First-principles data

formula  symmetry  functional  result  measured
YSi2  P6/mmm  r²SCANh  length of lattice vector a 4.044 Å; unit cell dimension c 4.014 Å  a = 3.83, c = 4.14 Å (diffraction)
Zr2Ga  I4/mcm  rVV10  ΔHf -0.43 eV/atom  formation enthalpy -160 kJ/mol (give or take 0.022, by direct synthesis calorimetry)